Calculated properties

tetragonal ordered Ge$_{0.5}$Sn$_{0.5}$VC [I$\bar{4}$m2, #119]
functional: hybrid DFT (HSE06)
calculated energy gap: 0.00 eV

Gd2Ti2O7 [C2/m]
functional: EV93
calculated energy gap: 3.66 eV
measured: Gd2Ti2O7 (cubic pyrochlore, Fd-3m): band gap = 3.5 eV

Cu3Au-type Pt$_3$Sn, +2% uniaxial deformation along [111]
functional: DFT (r2SCAN)
electronic DOS in a window of about ±0.2 eV centered on the Fermi energy: 0.290 states/eV per atom
⟨v$_F$⟩: 3.130 10⁵ m/s
strain energy: 3.789 meV per atom
applied uniaxial stress (σ > 0 for tension): 3.786 GPa

trigonal LaAg$_3$Sb$_2$ [P$\bar{3}$m1, #164], +2.25% shear, axes [1$\bar{1}$00] and [11$\bar{2}$0]
functional: vdW-DF2
calculated energy gap: 0.00 eV

cubic perovskite strontium ferrate(IV), biaxial ε$_∥$ = -1%, (001) plane
functional: DFT (PBEsol)
electronic DOS in a window of about ±0.2 eV centered on the Fermi energy: 0.226 states/eV per atom
spin polarization ratio near the Fermi energy: -31.23 %
maximum local spin moment: 2.764 μB
strain energy: 2.641 meV per atom
avg. in-plane stress (+ = tension): -3.559 GPa
measured: unstrained SrFeO3 (cubic perovskite, Pm-3m): ordered moment = 2.96 μB (single crystal, for Fe, 2 K, single-crystal neutron diffraction)

PdNi3S4 [P-43m]
functional: PET-OMat-S (machine-learned potential)
Hill-averaged shear modulus G$_H$: 23.57 GPa
Hill Young's modulus E$_H$: 60.98 GPa
elastic stiffness c11: 96.55 GPa
elastic stiffness c12: 25.71 GPa
elastic stiffness c44: 17.84 GPa
ν$_{VRH}$: 0.294

Hf2Zr3N4 [P-3m1], +3% biaxial strain in the (0001) plane, other dimensions held
functional: DFT (r2SCAN)
remark: doubtful
strain energy: 37.23 meV per atom

Fe2As2N3Br3 [P1]
functional: DFT (r2SCAN)
calculated E$_g$ (direct): 0.650 eV

VNiGa [P63/mmc]
functional: hybrid DFT (HSE06)
formation enthalpy: -0.29 eV atom⁻¹

rhombohedral MgCdPt$_3$Si [R3m, #160]
functional: hybrid DFT (HSE06)
formation enthalpy: -0.80 eV atom⁻¹

Fe3Pt [P4/mmm]
functional: AM05
electronic DOS in a window of about ±0.2 eV centered on the Fermi energy: 0.942 states/eV per atom
⟨v$_F$⟩: 2.615 10⁵ m/s
spin polarization ratio near the Fermi energy: -61.24 %
maximum local spin moment: 2.781 μB
ΔE relative to P2/m: -23.81 meV per atom
measured: Fe3Pt (Pm-3m): ordered moment = 2.7 μB (for Fe)

orthorhombic bromine [Cmce, #64], under 1 GPa pressure
functional: r2SCAN+rVV10
remark: doubtful
m$_e$*: 1.74 mₑ

tetragonal ordered IrMoSi$_{1.5}$Ge$_{0.5}$ [P4mm, #99]
functional: DFT (LDA)
mean atomic volume: 13.4 Å³/atom

CF4 [C2/c], at 8 GPa
functional: DFT (LDA)
calculated E$_g$ (direct): 10.12 eV

tetragonal Sc$_5$RhPd$_4$ [P4/mmm, #123], biaxial ε$_∥$ = +2%, (100) plane
functional: DFT (PBEsol)
mean atomic volume: 17.5 Å³/atom

orthorhombic In$_2$SnSe [Pmn2$_1$, #31]
functional: DFT (PBEsol)
electronic DOS in a window of about ±0.2 eV centered on the Fermi energy: 0.124 states/eV per atom

orthorhombic Ge$_2$N$_2$O [Cmc2$_1$, #36]
functional: DFT (r2SCAN)
calculated energy gap: 3.33 eV

HgO [I4/mmm]
functional: r2SCAN+rVV10
bulk modulus: 139 GPa
measured: HgO (Pnma): bulk modulus = 44 GPa (powder, high-pressure X-ray diffraction)

tetragonal InScSe$_2$ [P4/mmm, #123]
functional: revTPSS
remark: doubtful: it includes the strain energy of another functional's geometry
formation enthalpy: -0.98 eV atom⁻¹

cubic TiGa$_7$ [Fm$\bar{3}$m, #225]
functional: DFT (PBEsol)
remark: without LO-TO splitting
highest phonon wavenumber at q = 0 (without LO–TO splitting): 210 cm^-1

tetragonal Co$_6$LiZnGa$_4$ [I4/mmm, #139], biaxial ε$_∥$ = +0.5%, (100) plane
functional: DFT (r2SCAN)
mean atomic volume: 11.4 Å³/atom

Rb5AgAs2 [R-3m]
functional: PET-OMat-S+D3(BJ) (machine-learned potential)
formation enthalpy: -0.32 eV atom⁻¹

Hf2IrRhPd2Ga2 [P-4m2], on the lattice of Hf2IrRhCo2Ga2
functional: DFT (r2SCAN)
electronic DOS in a window of about ±0.2 eV centered on the Fermi energy: 0.517 states/eV per atom

hexagonal GdCu$_2$Al$_3$ [P6/mmm, #191]
functional: DFT (PBEsol)
mean atomic volume: 16.4 Å³/atom